Calculated properties

crystal & space group & system & experiment & method & remark & result \\
\hline
CaV2O5 & P21/m & Li substituting for Ca, 1 in 4 & - & PBE0-1/3 & doubtful & computed largest gap near E_F 3.235 eV; net spin magnetisation per cell 0.000 μ_B; largest atomic spin magnetic moment 1.011 μ_B \\
CaHSBr & P6_3mc & - & - & HSE06 & - & computed largest gap near E_F 5.358 eV; computed energy gap between occupied and unoccupied states 5.358 eV \\
Ga3In3P4As2 & Pmm2 & neutral In vacancy (next to 4 P), 24-site supercell & - & HSEsol & doubtful: the moment doesn't fit the electron count, so bands are partly filled on this k-mesh & computed largest gap near E_F 0.756 eV; computed energy gap between occupied and unoccupied states 0.000 eV; net spin magnetisation per cell 0.500 μ_B; largest atomic spin magnetic moment 0.082 μ_B \\
ordered In0.25Ga0.75As & Pm & - & In0.25Ga0.75As (alloy, F-43m): band gap 1.18 eV (film, strained on GaAs, optical measurement) & HSE12 & - & computed largest gap near E_F 1.069 eV; computed energy gap between occupied and unoccupied states 1.069 eV \\
GaZnIrTi & F-43m & Sn replacing Ga, 1-in-8 replacement & - & r²SCAN+D3(BJ)-ATM & doubtful: the moment doesn't fit the electron count, so bands are partly filled on this k-mesh & computed largest gap near E_F 0.230 eV; computed energy gap between occupied and unoccupied states 0.000 eV \\
WMoS3Se & - & neutral S vacancy (site 3 of 3) in a sheet, 36-atom cell & - & HSE12 & - & computed largest gap near E_F 1.931 eV; computed energy gap between occupied and unoccupied states 1.931 eV \\
PdK2F3Cl & Amm2 & In replacing Pd, 1-in-4 replacement & - & HSE06 & - & computed largest gap near E_F 2.830 eV; computed energy gap between occupied and unoccupied states 2.830 eV; net spin magnetisation per cell 1 μ_B; largest atomic spin magnetic moment 0.791 μ_B \\
Ag2SrTe2 & P-3m1 & - & - & HSE06 & - & computed largest gap near E_F 1.879 eV; computed energy gap between occupied and unoccupied states 1.879 eV \\
ZnCdSSe & R3m & - & Cd0.5Zn0.5S0.5Se0.5 (wurtzite, P63mc): band gap 2.43 eV (film, 300 K, optical transmission) & r2SCAN & - & computed largest gap near E_F 1.021 eV; computed energy gap between occupied and unoccupied states 1.021 eV \\
Cd5S3Se2 & Imm2 & neutral O interstitial, 30-atom cell & - & r2SCAN & - & computed largest gap near E_F 1.073 eV; computed energy gap between occupied and unoccupied states 1.073 eV \\
HfZn2O4 & Imma & Sb replacing Zn (4-fold site), 1-in-8 replacement & - & DD-PBE0 & doubtful & computed largest gap near E_F 1.489 eV \\
MgLi2Cl4 & Cmmm & Zn replacing Mg, 1-in-4 replacement & - & HSE06 & - & computed largest gap near E_F 6.560 eV; computed energy gap between occupied and unoccupied states 6.560 eV \\
alpha-cristobalite GeO2 & P4_12_12 & Ag replacing Ge, 1-in-8 replacement & undoped GeO2 (amorphous): optical gap 5.63 eV & r²SCAN+rVV10 & - & computed largest gap near E_F 1.788 eV; computed energy gap between occupied and unoccupied states 0.000 eV \\
Li3NbO4 & I-43m & Mo substituting for Nb, 1 in 4 & - & HSE06 & - & computed largest gap near E_F 3.174 eV; computed energy gap between occupied and unoccupied states 1.035 eV; net spin magnetisation per cell 1 μ_B; largest atomic spin magnetic moment 0.809 μ_B \\
ZnSn7O8 & Amm2 & - & - & HISS & - & computed largest gap near E_F 1.426 eV; computed energy gap between occupied and unoccupied states 1.426 eV \\
ZnCdGeO4 & Cm & neutral F interstitial, 28-site supercell & - & PBE0 & - & computed largest gap near E_F 2.136 eV; computed energy gap between occupied and unoccupied states 0.581 eV; net spin magnetisation per cell 1 μ_B; largest atomic spin magnetic moment 0.219 μ_B \\
ZrSn4S7Se3 & P3m1 & neutral S interstitial, 45-atom cell & - & r²SCAN+D3(BJ) & - & computed largest gap near E_F 0.823 eV; computed energy gap between occupied and unoccupied states 0.823 eV \\
ZnGePAs & I2_12_12_1 & S replacing P, 1-in-8 replacement & - & PBEsol & - & computed largest gap near E_F 0.487 eV; computed energy gap between occupied and unoccupied states 0.000 eV \\
RhLiCs2Cl6 & P-3m1 & - & - & HSE06 & - & computed largest gap near E_F 3.571 eV; computed energy gap between occupied and unoccupied states 3.571 eV \\
scheelite-type MoBaO4 & I4_1/a & Ni replacing Mo, 1-in-4 replacement & MoBaO4 (I41/a): optical gap 4.43 eV (at an unstated temperature, by optical absorption, on a single crystal) & PBEsol & doubtful & computed largest gap near E_F 1.721 eV \\
ordered Zn0.25Cd0.75Se & P-43m & neutral Cd on the Zn site, 32-site supercell & - & vdW-DF-cx & - & computed largest gap near E_F 0.758 eV; computed energy gap between occupied and unoccupied states 0.758 eV \\
ferroelectric LiNbO3 & R3c & Cu substituting for Li, 7.14% Cu & undoped LiNbO3 (R3c): band gap 4.0 eV (approximate) & HSE06 & - & computed largest gap near E_F 3.027 eV; computed energy gap between occupied and unoccupied states 3.027 eV \\
ZnTe & F-43m & - & band gap 2.25 eV (zinc blende) & OFR2 & - & computed largest gap near E_F 1.425 eV; computed energy gap between occupied and unoccupied states 1.425 eV \\
KLa2TaO6 & R3 & neutral O vacancy (4-fold site), 30-atom cell & - & HSE06 & - & computed largest gap near E_F 3.562 eV; computed energy gap between occupied and unoccupied states 1.285 eV \\
VMo3Te8 & P-6m2 & neutral vanadium on the Te site (site 1 of 4), 36-site supercell & - & B3LYP & doubtful: the moment doesn't fit the electron count, so bands are partly filled on this k-mesh & computed largest gap near E_F 0.349 eV; computed energy gap between occupied and unoccupied states 0.000 eV; net spin magnetisation per cell 3 μ_B; largest atomic spin magnetic moment 1.352 μ_B \\
Dion–Jacobson phase Nb3Sr2CsO10 & - & - & - & vdW-DF3-opt2 & - & computed largest gap near E_F 1.555 eV; computed energy gap between occupied and unoccupied states 1.555 eV \\
HfCu2Se2Te & P-1 & - & - & r²SCAN+D3(BJ)-ATM & - & computed largest gap near E_F 0.369 eV; computed energy gap between occupied and unoccupied states 0.369 eV \\
scheelite-type ZrGeO4 & - & - & - & PBEsol+SOC & - & computed largest gap near E_F 3.919 eV; computed energy gap between occupied and unoccupied states 3.919 eV \\
rhombohedral GaLaO3 & - & As replacing Ga, 1-in-6 replacement & undoped GaLaO3 (orthorhombic perovskite, Pnma): band gap 4.4 eV & DSH & - & computed largest gap near E_F 3.640 eV; computed energy gap between occupied and unoccupied states 3.640 eV \\
Y4S3O4 & Amm2 & N replacing O (site 2 of 3), 1-in-12 replacement & - & LDA & - & computed largest gap near E_F 1.970 eV; computed energy gap between occupied and unoccupied states 0.000 eV \\
V3Ba2O9 & P2_1 & - & - & HISS & - & computed largest gap near E_F 4.134 eV; computed energy gap between occupied and unoccupied states 4.134 eV; largest atomic spin magnetic moment 0.785 μ_B \\
PbMnTeO6 & P312 & - & - & r²SCAN-L & not the ground state & computed largest gap near E_F 1.311 eV; computed energy gap between occupied and unoccupied states 1.311 eV \\